MgLi2O2 [P-3m1, No. 164] by PBE+D4 -> mean electron mass 0.52 electron masses
α-boron [R-3m, No. 166], (0001) plane strained biaxially by -3% by optB86b-vdW -> volume 6.9 Å³ per atom [lab value: unstrained B (R-3m): volume = 7.32 Å³/atom (diffraction)]